DFT results

Q: What does DFT-PBE give for cubic CoInCs2F6 (Fm-3m, cubic)?
A: The density of states N(E) averaged over approximately EF ± 0.2 eV is 0.869 states/eV per atom, the spin polarization near the Fermi level is -92.25 % and the highest spin magnetic moment among all atomic sites is 2.417 Bohr magnetons.

Task: estimate the DFT-PBE result for In4GaSb5 (R3m).
Answer: cell volume per atom 35.2 Å3/atom

Task: estimate the PW91 result for trigonal AlBNP (P3m1, trigonal).
Answer: softest optical mode frequency at q = 0 (negative if unstable) 186.3 1/cm

Q: What does PET-OMAD-S (machine-learned potential) give for hexagonal CuSc2SiN4 (P-6m2, hexagonal)?
A: The single-crystal elastic constant C11 is 167.4 GPa, the single-crystal elastic constant C12 is 222.5 GPa, the single-crystal elastic constant C13 is 145.3 GPa, the single-crystal elastic constant C33 is 226.1 GPa and the single-crystal elastic constant C44 is 55.99 GPa.

Task: estimate the GFN1-xTB (tight binding) result for tetragonal ordered GaP0.5As0.5 (P-4m2, tetragonal) (using the In2PAs cell parameters).
Answer: softest optical mode frequency at q = 0 (negative if unstable) 81.93 1/cm

Q: What does DFT-PBEsol give for cubic RuHfSi (F-43m, cubic) (using the HfCoSi cell parameters)?
A: The softest optical mode frequency at q = 0 (negative if unstable) is 208.3 1/cm.

When H2CdO2 (P-3m1) is measured, the band gap is 4.45 eV (nanostructure, 40 nm, optical absorption).
Q: What does DFT-HSE06 give for trigonal H2CdO2 (P3m1, trigonal)?
A: The theoretical band-gap energy is 2.74 eV.

Q: What does DFT-PBE give for hexagonal MoCrB4 (P-6m2, hexagonal)?
A: The theoretical band-gap energy is 0.00 eV.